Computed values

At the PET-OMAD-S (machine-learned potential) level, InGaAlAs3 in Imm2, #44 shows a mean atomic volume of 24.5 Å^3/atom.

According to rev-vdW-DF2, half-Heusler TiNiSn (+1.5% equibiaxial strain in (001)) (remark: without LO-TO splitting) has a highest-frequency Γ mode without LO–TO splitting of 240 cm⁻¹. In the lab, unstrained TiNiSn (F-43m) shows a highest zone-centre phonon of 255 cm⁻¹ (Raman spectroscopy).

At the PW91 level, FeNiB2 in Amm2 (-1.5% biaxial strain in the (001) plane, other dimensions held) shows a DOS near E_F (about ±0.2 eV) of 0.431 states/eV per atom, a Fermi velocity averaged over the Fermi surface of 3.162 10⁵ m/s, a DOS spin polarization near E_F of 7.00 % and a max. atomic spin moment m_s of 0.930 μ_B.

According to LDA, Al2SeS in Pmn2_1, #31 has a calculated direct gap E_g,dir of 1.679 eV.

According to optB88-vdW, chalcopyrite-type LiPN2 (-0.5% equibiaxial strain in (001)) has a CBM effective mass of 0.45 m_e.

At the PBEsol level, Mg3S2Se in R3, #146 shows a CBM effective mass of 0.23 m_e.

At the PBE level, Mg4CuBi2Sb3 in Pm, #6 shows an E_form of -0.06 eV atom⁻¹.

At the PBEsol level, Tl2CO3 in C2/m shows a CBM effective mass of 0.49 m_e.

At the PET-OMAD-S (machine-learned potential) level, Sn2Pt2S7Se in Cm, #8 (uniaxial strain ε = -2% along [010]) shows an E(ε) − E(0) of 1.899 meV/atom and a uniaxial stress σ (positive in tension) of -1.393 GPa.

At the MS2 level, MnCl2 in P-3m1 (remark: not the ground state) shows a net magnetization of 1.67 μ_B/atom.

According to rev-vdW-DF2, Hf3S3Te2Se in P31m, #157 (uniaxial strain ε = -1% along [11-20]) (remark: doubtful) has a DOS near E_F (about ±0.2 eV) of 0.108 states/eV per atom.

According to PBE, GeSiO4 in I-4 (+0.75% biaxial strain in the (110) plane) has an E(ε) − E(0) of 0.271 meV/atom and an average in-plane stress (tensile positive) of 0.538 GPa.

At the rVV10 level, MoReTe4 in P-6m2, #187 (at a pressure of 0.5 GPa) shows a DOS near E_F (about ±0.2 eV) of 0.588 states/eV per atom, a DOS spin polarization near E_F of 23.86 % and a max. atomic spin moment m_s of 0.414 μ_B.

According to PBEsol, wurtzite CdS in P6_3mc, #186 (uniaxial strain ε = +2% along [11-20]) has a lowest zone-center optical phonon frequency (negative if imaginary) of 42.86 cm⁻¹.

At the r2SCAN level, a 2D sheet of MoSe2 (remark: without LO-TO splitting) shows a highest-frequency Γ mode without LO–TO splitting of 353 cm⁻¹.

At the Stillinger-Weber (force field) level, 10H-ZnS (+1.6% equibiaxial strain in (10-10)) shows a mean atomic volume of 20.0 Å^3/atom. In experiments on unstrained ZnS (10-layer polytype, P63mc), the volume is 19.76 Å³/atom (diffraction).

At the PBEsol+D3 level, SnSi3O8 in Pmmm, #47 (+1% equibiaxial strain in (001)) shows a calculated direct gap E_g,dir of 2.622 eV.

At the revPBE level, ScInN2 in P4/mmm, #123 (remark: doubtful: it includes the strain energy of another functional's geometry) shows a ΔE vs. Pmm2 order of 23.35 meV/atom.

At the PBE level, MgZn7O8 in Pm, #6 (ε = -1.5% along [001], all other strain components zero) shows a mean nearest-neighbour (NN) spacing of 1.985 Å, a shortest O nearest-neighbour distance of 1.971 Å and a longest center-to-vertex distance in the O coordination polyhedron of 2.002 Å.

According to HSE06@PBE, beta-Si3N4 (under +1.5% shear between [1-100] and [11-20]) has a calculated E_gap of 5.71 eV. Experimentally, unstrained Si3N4 (amorphous) has a band gap of 5.0 eV (298 K).

At the PBE level, alpha-Sr2CrO4 shows a mean atomic volume of 13.2 Å^3/atom. In the lab, Sr2CrO4 (Pna21) shows a volume of 14.80 Å³/atom (diffraction).

At the optB88-vdW level, Ge2ZrTiO6 in R3m, #160 (uniaxial strain ε = +1.2% along [0001]) shows an E(ε) − E(0) of 0.669 meV/atom and a uniaxial stress σ (positive in tension) of 1.331 GPa.

According to LDA, stishovite (SiO2) in P42/mnm (-2.4% uniaxial strain along [110]) has a calculated E_gap of 6.09 eV. Measurements on unstrained SiO2 (P42/mnm) find an optical gap of 8.75 eV (single crystal, 290 K, optical absorption threshold).

According to LAK, Ag in Im-3m, #229 has a DOS near E_F (about ±0.2 eV) of 0.271 states/eV per atom and a Fermi velocity averaged over the Fermi surface of 14.82 10⁵ m/s.

According to PBEsol, a 2D sheet of MoTeSe has an E_form of -0.49 eV atom⁻¹.

At the PBEsol level, Mg3Zn5O8 in P3m1, #156 (P3m1 ordering, 25% unlike pairs) shows a ρ of 4.633 g/cc, a mean nearest-neighbour (NN) spacing of 1.971 Å, a lattice parameter a of 3.254 Å and a cell length c of 20.63 Å.

According to r2SCAN, KBaI3 in P4/mbm (remark: doubtful) has an orientationally averaged effective hole mass (harmonic average) of 1.416 m_e.

At the GW (G₀W₀@PBE) level, CdHgZnS3 in P3m1, #156 (-3.6% equibiaxial strain in (0001)) shows a calculated direct gap E_g,dir of 0.931 eV.

According to PET-OMat-S (machine-learned potential), MnFeCo3Ni3 in Pmmm, #47 has a mean atomic volume of 11.1 Å^3/atom.

According to r²SCAN+rVV10, MoAl2 in I4/mmm has a mean atomic volume of 15.1 Å^3/atom.

At the r2SCAN level, RhCo in R-3m shows a net magnetization of 1.43 μ_B/atom.

According to GW (G₀W₀@PBE), RbYS2 in R-3m, #166 (-1% equibiaxial strain in (11-20)) has a calculated E_gap of 3.81 eV. Experimentally, RbYS2 (R-3m) has a band gap of 4.04 eV (doped, band edge in photoluminescence excitation).